YCu3P in I4mm, no. 107 was studied in HSEsol+SOC, where its calculated band-gap energy equals 0.00 eV. Within HSE06 hybrid DFT, KAuC2 in P42/mmc, no. 131 is found to have a calculated lowest direct bandgap of 3.103 eV. Within PET-MAD-S 1.6 (machine-learned potential), FrRb3TeSe in I212121, no. 24 is found to have a formation energy of -1.20 eV/atom. Na2AgTlCl6 in R3, no. 146 was studied in r2SCAN meta-GGA, where its conduction-band effective mass equals 0.60 m_0. zircon-type BiVO4 was studied in PET-OMat-S (machine-learned potential), where its volume equals 14.9 Å³/atom. In experiments on it, the volume is 14.63 Å³/atom (diffraction). Within PET-MAD-S 1.6+D3(BJ) (machine-learned potential), BSeF in P3m1, no. 156 is found to have a bulk elastic modulus of 33 GPa. Y4Zr in I4/m, no. 87 was studied in SevenNet-l3i5 (machine-learned potential), where its volume equals 30.2 Å³/atom. TaInS2 in P-6m2, no. 187 (+1.2% uniaxial strain parallel to [0001]) was studied in TPSS, where its volume equals 21.2 Å³/atom. Cd3SSeTe in Imm2, no. 44 was studied in r2SCAN meta-GGA, where its formation energy equals -0.69 eV/atom. Within r2SCAN meta-GGA, ordered K0.5Na0.5BaBr3 in R3, no. 146 (under biaxial strain of -0.75% in the (0001) plane) is found to have a unit cell dimension a of 7.994 Å, a lattice parameter c of 21.32 Å, a ρ_calc of 3.446 g/cm^3, an average nearest-neighbor distance of 3.068 Å, a min. Ba–1NN distance of 3.187 Å and a longest Ba bond length in the first coordination shell of 3.266 Å. K2NaAgF6 in Fm-3m was studied in MS1, where its volume equals 15.7 Å³/atom. Within r2SCAN meta-GGA, LiSnAs in P63mc, no. 186 is found to have a ρ_calc of 4.839 g/cm^3, an average nearest-neighbor distance of 2.832 Å, a unit cell dimension a of 4.957 Å, a lattice parameter c of 6.468 Å and a mean distance between the tin site and the 7 closest atoms of 3.011 Å.